When wurtzite InN (P6₃mc, no. 186) (biaxially strained by +1.5% in the (101̄0) plane, cell otherwise fixed) is calculated with PBE, the elastic strain energy is 5.605 meV per atom and the mean in-plane stress (negative in compression) is 3.938 GPa.

We ran vdW-DF-cx on trigonal Al₃NPAs (P3m1, no. 156) (-1.5% strain applied along the [0001] axis) and found that its atomic volume is 17.9 Å^3/atom.

We ran PBEsol on cubic Li-Ru-In compound LiRuIn₂ (Fm3̄m, no. 225) and found that its atomic volume is 16.5 Å^3/atom. Measurements on LiRuIn2 (Fm-3m) find a volume of 16.69 Å³/atom (diffraction).

When trigonal manganese platinum selenide MnPtSe₂ (P3̄m1, no. 164) is calculated with PBE, the calculated E_gap is 0.00 eV.

We ran PBEsol on monoclinic Zn₆S₂Se₃Te (Cm, no. 8) and found that its heat of formation is -0.65 eV per atom.

When rhombohedral gallium telluride Ga₂Te₃ (R3̄m, no. 166) is calculated with PBE+D3(BJ), the atomic volume is 25.8 Å^3/atom.

We ran PBEsol on Mn2Fe3 (Fmmm) and found that its length of lattice vector a is 2.768 angstrom, its unit-cell edge length b is 3.920 angstrom, its unit cell dimension c is 19.78 angstrom, its volumetric mass density is 8.586 g/cm^3, its mean nearest-neighbour (NN) spacing is 2.385 angstrom and its shortest bond length from Mn to its first coordination sphere is 2.365 angstrom.

When orthorhombic SnGeSi₄ (Imm2, no. 44) is calculated with PBEsol (remark: without LO-TO splitting), the highest Γ-point phonon frequency is 458 1/cm.

When a nanosheet of WSeS is calculated with PBEsol (remark: doubtful: it includes the strain energy of another functional's geometry), the heat of formation is -0.74 eV per atom.

We ran r2SCAN on orthorhombic Mg-Ni-Cd-Zn compound Mg₂NiCd₂Zn (F222, no. 22) (-1% strain applied along the [100] axis) and found that its density of states within about 0.4 eV of the Fermi energy is 0.300 states/eV per atom, its elastic strain energy is 0.343 meV per atom and its uniaxial stress (tension positive) is -0.638 GPa.

When tetragonal thallium indium sulfide TlInS₂ (I4/mcm, no. 140) (constrained to the TlInSe₂ lattice) is calculated with r2SCAN (remark: without LO-TO splitting), the highest Γ-point phonon frequency is 322 1/cm.

We ran PBE on Ruddlesden-Popper Fe₂Sr₃O₆ ((110) in-plane biaxial strain of -2.4%) and found that its largest single-site spin moment (m_max) is 3.441 μ_B, its elastic strain energy is 12.70 meV per atom and its mean in-plane stress (negative in compression) is -6.092 GPa.

We ran LDA on a nanosheet of tin molybdenum selenide SnMoSe₄ (+2.4% in-plane uniaxial strain perpendicular to the shortest lattice vector) (remark: doubtful) and found that its elastic strain energy is 3.605 meV per atom.

When paraelectric hexagonal MnYO₃ ((101̄0) in-plane biaxial strain of +2%) is calculated with PET-OMat-S (machine-learned potential), the atomic volume is 13.1 Å^3/atom. In the lab, unstrained MnYO3 (P63cm) shows a volume of 12.52 Å³/atom (200 K, diffraction).

We ran PBE on Li2Ni11CdBi7 (Pm) and found that its length of lattice vector a is 9.849 angstrom, its unit-cell edge length b is 4.087 angstrom, its unit cell dimension c is 10.24 angstrom and its β (conventional cell) is 116.0 °.

When HfTiZr2O8 (P-42m) (+3% uniaxial strain along [001], other dimensions held) is calculated with r2SCAN, the electron effective mass is 2.57 m₀.

We ran PET-OMat-S (machine-learned potential) on cubic Zr-Ir-Ga compound ZrIr₄Ga (F4̄3m, no. 216) and found that its atomic volume is 16.8 Å^3/atom.

When β-P₄S₅ is calculated with PET-OMat-S+D3(BJ) (machine-learned potential), the atomic volume is 22.1 Å^3/atom. When it is measured, the volume is 23.20 Å³/atom (diffraction).

When hexagonal Nb-Mo-Ir compound NbMoIr₆ (P6̄m2, no. 187) is calculated with vdW-DF2, the density of states within about 0.2 eV of the Fermi energy is 0.511 states/eV per atom.

We ran PBE on Rh (Fm-3m) and found that its elastic stiffness coefficient c44 is 185.3 GPa. Measurements on Rh (Fm-3m) find a C44 of 184 GPa (single crystal).

We ran PBE+D3(BJ) on rhombohedral SbBiSe₂Te (R3m, no. 160) and found that its heat of formation is -0.28 eV per atom.

We ran PBEsol on tetragonal LaOCl (P4/nmm, no. 129) and found that its lowest q = 0 optical phonon frequency ν_opt (minus sign if imaginary) is 115.5 1/cm, its orientationally averaged electronic relative permittivity ε_r,∞ is 4.472, its zero-frequency electronic refractive index (directional average) is 2.115 and its birefringence Δn (n_e − n_o) is -0.050.

We ran LDA on orthorhombic iron iridium niobium oxide FeIr₂NbO₈ (Imm2, no. 44) and found that its net spin moment is 0.06 μB per atom.

We ran PBEsol on cubic ZrTiSrBaO₆ (F4̄3m, no. 216) and found that its length of lattice vector a is 8.089 angstrom, its volumetric mass density is 5.772 g/cm^3, its mean nearest-neighbour (NN) spacing is 2.155 angstrom, its shortest bond length from Sr to its first coordination sphere is 2.861 angstrom and its first-shell Sr bond distance (max.) is 2.861 angstrom.